With PBEsol, we obtain for monoclinic gallium tin sulfide (Ga4SnS7) (Pc) an E_form of -0.7 eV per atom.
With r2SCAN+rVV10, we obtain for monoclinic Li2In2GeSe6 (Cc) a cohesive energy of 3.44 eV per atom.
With RPBE, we obtain for K2SiO3 (P21/c) (remark: it relaxed far from the starting structure) a length of lattice vector a of 6.435 angstrom, a lattice parameter b of 13.703 angstrom, a c lattice constant of 16.269 angstrom and a unit cell parameter beta of 108.41 °.
With HSE06+D3, we obtain for Ca2Fe2O5 (Pnma) an average volume per atom of 12 Å³ per atom. As measured, it has a volume of 12.40 Å³/atom (diffraction).